compound & space group & system & measured & theory & cell volume per atom [Å³/atom] \\
\hline
Ca$_3$OSi & No. 62 & P = 3 GPa & Ca3OSi (Pnma) at ambient pressure: volume = 20.98 Å³/atom (diffraction) & DFT-r2SCAN & 20.0 \\
ordered MgTe$_{0.75}$S$_{0.25}$ & No. 38 & - & - & DFT-r2SCAN & 31.8 \\
Ta2W5 & C2/m & - & - & DFT-PBEsol & 16.2 \\
rock-salt YS & Fm-3m & - & volume = 20.65 Å³/atom (diffraction) & DFT-PBEsol & 20.3 \\